[DFT (r2SCAN)] SrCaLa2Ir (No. 123): volume = 38.0 Å³ per atom
[DFT (r2SCAN)] CeNi2Si2 (No. 139): volume = 15.4 Å³ per atom; vs measured: volume = 15.60 Å³/atom (diffraction)
[r2SCAN+rVV10] Na2InPuBr8 (No. 10): volume = 31.1 Å³ per atom
[r2SCAN+U] Cs4Np3Si4O17 (No. 12): volume = 17.7 Å³ per atom
[r2SCAN+rVV10] KAgB2Br8 (R-3): volume = 26.6 Å³ per atom
[r2SCAN+rVV10] CsNaThBr6 (No. 163): volume = 41.4 Å³ per atom
[DFT (r2SCAN)] Li4Tm3YSe8 (No. 166): volume = 22.6 Å³ per atom
[DFT (r2SCAN)] K3Bi2(PO4)3 (No. 15): volume = 14.2 Å³ per atom; vs measured: volume = 14.39 Å³/atom (293 K, diffraction)
[r2SCAN+rVV10] FrPaAs2 (No. 166): volume = 33.5 Å³ per atom
[DFT (r2SCAN)] TiFe4Cu (No. 216): volume = 12.8 Å³ per atom
[r2SCAN+rVV10] C3H7ClOSn (No. 14): volume = 11.0 Å³ per atom; vs measured: volume = 11.52 Å³/atom (150 K, diffraction)
[r2SCAN+rVV10] C18H15Cl3CoN2 (P-1): volume = 10.6 Å³ per atom
[DFT (r2SCAN)] HfTi3 (No. 59): volume = 18.6 Å³ per atom
[DFT (r2SCAN)] Ag2AuZn2 (No. 71): volume = 16.6 Å³ per atom
[DFT (r2SCAN)] VNi4Ir (No. 12): volume = 11.4 Å³ per atom
[DFT (r2SCAN)] Ru2TiGa (No. 123): volume = 13.9 Å³ per atom